Simulation summary

* MgCdZn2O4 (No. 38): PBE (remark: doubtful) static dielectric constant 9.7
* WMoS2Se2 (P-6m2), -0.75% uniaxial strain along [1-100]: PBE0 theoretical band gap 2.05 eV [experiment: WMoS2Se2 (alloy, P63/mmc): optical gap = 1.74 eV (nanostructure, UV-Vis absorbance)]
* HfTi2ZrO8 (Pmmm): r2SCAN+rVV10 theoretical lowest direct band-gap energy E_dir 2.526 eV
* NbTeSe, sheet: r²SCAN (remark: without LO-TO splitting) maximum zone-center phonon frequency (no LO-TO splitting) 262 cm^-1